Calculated properties

## tetragonal BaCa$_{4}$P$_{2}$Sb$_{2}$Sr (space group I4mm)
SevenNet-l3i5 (machine-learned potential) results
ΔH$_{f}$: -1.01 eV atom⁻¹

## cubic Br$_{6}$Cs$_{2}$Ge (space group Fm$\bar{3}$m), (110) surface plane, 11.3 Å slab
HSE03 results
remark: doubtful: it includes the strain energy of another functional's geometry
specific surface energy: 0.08 J/m²

## rhombohedral Cd$_{2}$HgSe$_{3}$ (space group R3), point defect $\mathrm{Ga_{Cd}}$ (site 2 of 2), substituted fraction x = 1/8
r²SCAN results
a-axis length: 7.544 Å
c: 21.15 Å
mean dopant–neighbour distance over the 4 closest atoms: 2.449 Å
ΔV$_{atom}$/V$_{atom}$: -0.499 %

## tetragonal Fe$_{2}$Mn$_{2}$Ni$_{3}$Pd (space group P4/mmm), (110) surface plane, 5.6 Å slab
GGA-PBEsol results
average nearest-neighbor distance ⟨d$_{NN}$⟩: 2.441 Å
geometric slab thickness excluding atomic radii: 4.046 Å
minimum nearest-neighbour distance: 2.378 Å

## rhombohedral ordered Ga$_{0.75}$Al$_{0.25}$As (space group R3m), point defect $\mathrm{V_{Ga}}^{0}$ (site 6 of 6), 48-site supercell, all Δμ = 0 relative to the elemental phases
DFT-LDA results
remark: doubtful: it includes the strain energy of another functional's geometry
E$_{f}$: 3.49 eV

## orthorhombic FH$_{3}$K$_{2}$Mg (space group Immm), (010) surface plane, 10.1 Å slab
r²SCAN+D4 results
specific surface energy: 0.47 J/m²

## Pb6STe5 (space group P-3m1)
DFT-LDA results
harmonic mean of the directional hole effective masses: 0.121 m0

## hexagonal CuMg$_{3}$Si$_{2}$Y$_{3}$ (space group P$\bar{6}$2m), (10$\bar{1}$0) surface plane, 18.5 Å slab
GGA-PBEsol results
specific surface energy: 1.41 J/m²

## NiPt2AgCu4 (space group Pmm2)
r²SCAN results
polycrystalline transverse sound velocity: 2.041 km/s
Debye temperature from elastic wave velocities: 290.1 K

## hexagonal In$_{3}$Zn$_{2}$ (space group P6$_{3}$/mmc), point defect $\mathrm{Cd_{In}}$ (10-fold site), substituted fraction x = 1/18
GGA-PBEsol results
substitutional energy: 0.13 eV

## triclinic Ge$_{2}$Si$_{3}$Sn (space group P1), point defect $\mathrm{V_{Si}}^{0}$ (site 4 of 6), supercell of 48 atoms
r²SCAN results
remark: doubtful: a label or description may not fit the structure that was computed
mean outward relaxation of the nearest neighbours around the defect: -0.577 Å

## orthorhombic Bi$_{2}$OS$_{2}$ (space group Cmc2$_{1}$)
r²SCAN results
remark: doubtful: two programs disagree under PBEsol
extinction coefficient k at 589 nm: 0.112

## cubic CaTl$_{3}$ (space group Pm$\bar{3}$m), (111) surface plane, 16.5 Å slab
GGA-PBEsol results
remark: doubtful
electronic DOS in a window of about ±0.2 eV centered on the Fermi energy: 0.629 states/eV per atom

## orthorhombic Al$_{2}$Ga$_{2}$InN$_{5}$ (space group Imm2), point defect $\mathrm{In_{Ga}}^{0}$, 30-site supercell, all Δμ = 0 relative to the elemental phases
optB88-vdW results
remark: doubtful: it includes the strain energy of another functional's geometry
E$_{f}$: 1.71 eV

## hexagonal GaNiV (space group P$\bar{6}$m2), (11$\bar{2}$0) surface plane, 4.1 Å slab
HSE03 results
workfunction: 4.68 eV

## monoclinic AuS$_{2}$Sc$_{4}$Se (space group P2/m), point defect $\mathrm{Se_{S}}^{0}$ (site 1 of 2), supercell of 32 atoms
GGA-PBEsol results
electronic DOS in a window of about ±0.4 eV centered on the Fermi energy: 0.582 states/eV per atom

## orthorhombic As$_{2}$CoLaNi (space group Cmme), point defect $\mathrm{Ga_{As}}$ (4-fold site), substituted fraction x = 1/12
HSE12s results
electronic DOS in a window of about ±0.4 eV centered on the Fermi energy: 0.379 states/eV per atom

## WP (space group P-6m2)
PET-MAD-S 1.6 (machine-learned potential) results
single-crystal elastic constant C44: 158.6 GPa
polycrystalline Poisson's ratio ν (Hill average): 0.280
polycrystalline longitudinal sound velocity: 5.897 km/s
polycrystalline transverse sound velocity: 3.259 km/s
Debye temperature from elastic wave velocities: 443.2 K
measured: WP (Pnma): Debye temperature 472 K (single crystal, calorimetric, low-temperature specific heat)

## monoclinic Cd$_{2}$CsKLi$_{2}$O$_{4}$ (space group Cm)
GGA-PBEsol results
remark: doubtful: two programs disagree under PBEsol
harmonic mean of the directional hole effective masses: 2.163 m0

## trigonal C$_{6}$HfNb$_{7}$Si$_{2}$ (space group P3m1), point defect $\mathrm{W_{Nb}}$ (site 5 of 7), x_W = 3.57%
HISS results
remark: doubtful: a reported test of magnetic order or of stability may not show what is said of it
electronic DOS in a window of about ±0.4 eV centered on the Fermi energy: 0.296 states/eV per atom

## tetragonal Al$_{6}$Ga$_{2}$Sr (space group P4/mmm), point defect $\mathrm{Si_{Al}}$ (site 2 of 3), substituted fraction x = 1/24
GGA-PBEsol results
electronic DOS in a window of about ±0.4 eV centered on the Fermi energy: 0.435 states/eV per atom

## orthorhombic Al$_{2}$B$_{2}$CoMn$_{2}$ (space group Cmmm), (100) surface plane, 5.7 Å slab
r²SCAN results
remark: doubtful: the cells may differ in a second way, such as a distortion that only some of them made, so their differences needn't come from the stated change
workfunction: 4.21 eV

## tetragonal Al$_{3}$Ni$_{2}$Pd (space group P4/mmm)
r²SCAN+rVV10 results
ΔH$_{f}$: -0.73 eV atom⁻¹

## monoclinic Al$_{8}$MgNi$_{4}$ (space group C2/m), point defect $\mathrm{Ni_{Al}}^{0}$ (14-fold site), supercell of 26 atoms
DFT-LDA results
electronic DOS in a window of about ±0.4 eV centered on the Fermi energy: 0.391 states/eV per atom

## orthorhombic Al$_{4}$BaO$_{8}$Sr (space group Imm2), point defect $\mathrm{H_{O}}$ (site 2 of 3), x_H = 12.5%
HSE results
computed maximum gap around the Fermi energy: 4.573 eV
computed highest occupied to lowest unoccupied eigenvalue gap: 0.000 eV

## tetragonal AgIn$_{2}$SnSr (space group I4mm), (100) surface plane, 6.9 Å slab
BEEF-vdW results
workfunction: 3.93 eV

## tetragonal CaCu$_{2}$P$_{2}$ (space group I4/mmm), point defect $\mathrm{As_{P}}$, substituted fraction x = 1/18
r²SCAN+SOC results
electronic DOS in a window of about ±0.4 eV centered on the Fermi energy: 0.247 states/eV per atom

## monoclinic Ba$_{6}$In$_{2}$O (space group P2$_{1}$/c), point defect $\mathrm{V_{O}}^{0}$, supercell of 36 atoms
r²SCAN results
electronic DOS in a window of about ±0.4 eV centered on the Fermi energy: 0.961 states/eV per atom

## triclinic CaGe$_{2}$O$_{5}$ (space group P$\bar{1}$), point defect $\mathrm{Mg_{Ca}}$, substituted fraction x = 1/4
vdW-DF-C09 results
remark: doubtful: it includes the strain energy of another functional's geometry
substitutional energy: 1.76 eV

## tetragonal Mg$_{2}$P$_{2}$Pd$_{5}$ (space group P4/mmm), point defect $\mathrm{Li_{Pd}}$ (14-fold site), substituted fraction x = 1/20
GGA-PBEsol results
electronic DOS in a window of about ±0.4 eV centered on the Fermi energy: 0.263 states/eV per atom

## hexagonal Al$_{5}$Ba$_{3}$SnSr$_{2}$ (space group P$\bar{6}$m2), point defect $\mathrm{Sn_{Al}}^{0}$ (4-fold site), 33-site supercell, all Δμ = 0 relative to the elemental phases
HSE results
remark: doubtful: it includes the strain energy of another functional's geometry
E$_{f}$: -0.43 eV

## Mg5Hf3 (space group P4/mmm), (110) surface, 4.4 Å film
HSE results
workfunction: 3.45 eV